## MgAl2O4 spinel (space group Fd-3m)
MS2 results
isotropic shear modulus: 105 GPa
isotropic Young's modulus: 268 GPa
isotropic Poisson's ratio: 0.277
elastic constant C11: 281 GPa
elastic constant C12: 160 GPa
elastic constant C13: 160 GPa
lab value: shear modulus 110 GPa (spinel, 298 K), Young's modulus 260 GPa (spinel, typical, dense ceramic), Poisson's ratio 0.26 (spinel, polycrystal), C11 279 GPa (cubic, single crystal), C12 157 GPa (single crystal, 295 K, Brillouin scattering)

## orthorhombic Pb2(VO)3(SeO3)5 (space group Pnma)
B3LYP results
volume: 15.9 Å³/atom
lab value: volume 14.74 Å³/atom (293 K, diffraction)

## skutterudite CoAs3 (space group Im-3)
r²SCAN-L results
volume: 17.6 Å³/atom
lab value: volume 17.26 Å³/atom (diffraction)

## trigonal PtSe2 (space group P-3m1)
r²SCAN0 results
remark: it relaxed far from the starting structure
volume: 23.6 Å³/atom
lab value: volume 20.18 Å³/atom (diffraction)

## cubic ZrB12 (space group Fm-3m)
optB86b-vdW results
isotropic shear modulus: 205 GPa
isotropic Young's modulus: 475 GPa
isotropic Poisson's ratio: 0.160
elastic constant C11: 434 GPa
elastic constant C12: 133 GPa
elastic constant C13: 133 GPa
lab value: C11 443 GPa (low-temperature measurement), C12 129 GPa (low-temperature measurement)

## alpha-InCl
HSEsol results
volume: 28.1 Å³/atom
lab value: volume 29.56 Å³/atom (diffraction)

## rutile-type RuO2
HSEsol results
remark: without LO-TO splitting
top optical phonon: 810 cm-1
lab value: highest zone-centre phonon 716 cm⁻¹ (rutile, single crystal, B2g, highest of Raman-active modes only, Raman scattering)

## triclinic Rb2In2(Te4O10)(TeO3)2 (space group P-1)
r²SCAN+rVV10, corrected for spin-orbit coupling results
energy of formation: -1.42 eV/atom

## tetragonal AuI (space group P42/ncm)
LAK results
remark: it relaxed far from the starting structure
lattice constant a: 5.103 Å
lattice constant c: 11.842 Å
lab value: a = 4.35 Å (AuI type, tetragonal)

## cubic BaF2
r²SCAN+D3 results
remark: without LO-TO splitting
top optical phonon: 246 cm-1
lab value: highest zone-centre phonon 240.9 cm⁻¹ (fluorite, single crystal, 300 K, Raman spectroscopy)

## K4Si23 (space group Pm-3n)
AM05 results
volume: 20.0 Å³/atom
lab value: volume 20.24 Å³/atom (diffraction)

## orthorhombic LaNiC2 (space group Amm2)
LAK results
longitudinal speed of sound: 6.01 km/s
transverse speed of sound: 3.50 km/s
Debye temperature: 471 K
lab value: Debye temperature 445 K (orthorhombic Amm2, calorimetric, low-temperature specific heat)

## orthorhombic ZrSi2 (space group Cmcm)
vdW-DF2 results
bulk modulus: 102 GPa

## orthorhombic Cs2CdSn3Se8 (space group P212121)
PBE+D3 results
energy of formation: -0.64 eV/atom

## monoclinic Cu2SnS3
SCAN results
lattice constant a: 6.628 Å
lattice constant b: 11.483 Å
lattice constant c: 6.649 Å
cell angle β: 109.61 degrees
lab value: a = 6.653, b = 11.537, c = 6.665 Å (single crystal, single-crystal X-ray diffraction, on the paper's own axes)

## hcp Tb (space group P63/mmc)
r2SCAN results
bulk modulus: 41 GPa
lab value: bulk modulus 39.9 GPa (298 K, isothermal)

## orthorhombic ZnAs (space group Pbca)
r²SCANh results
energy of formation: -0.22 eV/atom

## calcite-type VBO3 (space group R-3c)
r2SCAN results
lattice constant a: 4.626 Å
lattice constant c: 14.545 Å
lab value: a = 4.573, c = 14.32 Å (diffraction)

## orthorhombic ordered GaSn0.5Ge0.5S3 (space group Fdd2), on the r2SCAN+rVV10 structure
r²SCAN with spin-orbit coupling results
calculated least direct gap: 1.52 eV

## jeppeite (K2Ti6O13) (space group C2/m)
HSEsol results
volume: 12.3 Å³/atom
lab value: volume 12.73 Å³/atom (diffraction)

## cubic CsCaCl3
RPBE results
lattice constant a: 5.602 Å
lab value: a = 5.396 Å (perovskite)

## monoclinic Li3NiCoMnO6 (space group C2)
B3LYP results
remark: in its own antiferromagnetic order
net moment: 0.00 μB/atom

## tetragonal MnGeAs2 (space group I-42d)
vdW-DF2 results
energy of formation: -0.04 eV/atom

## chalcopyrite CuGaS2
vdW-DF3-opt2 results
bulk modulus: 81 GPa
lab value: bulk modulus 96 GPa